ordered LiMgHg0.5Cd2.5 (space group #38), compare: elements by LDA → LDA equilibrium volume 18.35 A^3/atom, LDA formation energy -0.243 eV/atom
SnCuMg (space group #216), compare: mixture by LDA → LDA equilibrium volume 18.71 A^3/atom, LDA formation energy -0.214 eV/atom [measured: volume = 20.09 Å³/atom (diffraction)]
In3Sr (space group #194), compare: mixture by LDA → LDA equilibrium volume 26.19 A^3/atom, LDA formation energy -0.405 eV/atom
SnBi2Te2 (space group #164), compare: elements by LDA → LDA equilibrium volume 31.95 A^3/atom, LDA formation energy -0.182 eV/atom
Cu3SrSi (space group #129), compare: elements by LDA → LDA equilibrium volume 16.47 A^3/atom, LDA formation energy -0.207 eV/atom
TaK2SbO6 (space group #225), compare: mixture by LDA → LDA equilibrium volume 12.22 A^3/atom, LDA formation energy -2.462 eV/atom
K4Cu2Te5 (space group Imm2), compare: mixture by LDA → LDA equilibrium volume 29.78 A^3/atom, LDA formation energy -0.630 eV/atom
MgTeO4 (space group Cmmm), compare: structure by LDA → LDA equilibrium volume 10.82 A^3/atom, LDA formation energy -1.907 eV/atom
PtCaBa (space group #62), compare: mixture by LDA → LDA equilibrium volume 28.02 A^3/atom, LDA formation energy -0.705 eV/atom
In2PdMg2 (space group #123), compare: mixture by LDA → LDA equilibrium volume 19.39 A^3/atom, LDA formation energy -0.366 eV/atom
Ga2Zr (space group #65), compare: structure by LDA → LDA equilibrium volume 16.83 A^3/atom, LDA formation energy -0.634 eV/atom [measured: volume = 17.69 Å³/atom (diffraction)]